Calculated properties

DFT (PBE) predicts that ScHfCo2 (space group P4/mmm, no. 123) (P4/mmm site ordering, fraction of unlike pairs = 67%) (remark: doubtful) has a net magnetic moment of 0.30 μB/atom. SevenNet-0 (machine-learned potential) predicts that rock salt InN (space group Fm-3m, no. 225) (-1.5% biaxial strain parallel to (001)) has a volume of 12.9 Å³/atom. In the lab, unstrained InN (P63mc) shows a volume of 15.39 Å³/atom (diffraction). DFT (PBE) predicts that LaZnNO (space group P4/nmm, no. 129) (remark: doubtful: the cell is unstable against strain in DFT) has an elastic constant C11 of 152.7 GPa, an elastic constant C12 of 59.36 GPa, an elastic constant C13 of 58.82 GPa, an elastic constant C33 of 145.0 GPa and an elastic constant C44 of -16.59 GPa. PET-MAD-S 1.6 (machine-learned potential) gives La3Ti2AlO9 (space group P4/mmm, no. 123) (+1% biaxial strain parallel to (100)) a volume of 11.9 Å³/atom. PET-OMat-S (machine-learned potential) predicts that AlB2-type ZrB2 (space group P6/mmm) (+2.4% uniaxial strain along [11-20]) (remark: without LO-TO splitting) has a highest zone-center phonon frequency of 734 cm-1. DFT (PBEsol) predicts that HfTiN2 (space group P-6m2, no. 187) (+2.25% shear, axes [11-20] and [1-100]) (remark: doubtful) has a mean Fermi velocity of 4.348 10⁵ m/s. PET-OMat-S (machine-learned potential) gives MoPtNiAl3 (space group Amm2, no. 38) a formation energy of -0.57 eV/atom. DFT (PBEsol) gives MnS (space group P63/mmc) a density of states within about 0.2 eV of the Fermi level of 0.382 states/eV per atom, a mean Fermi velocity of 2.567 10⁵ m/s, a shear modulus (Hill average) of 67.99 GPa, a Young's modulus (Hill average) of 137.7 GPa, a largest spin moment on one atom of 2.837 μB and a Poisson's ratio (Hill average) of 0.012. As measured, MnS (α, Fm-3m) has an ordered moment of 5 μB (for Mn, low temperature, neutron diffraction).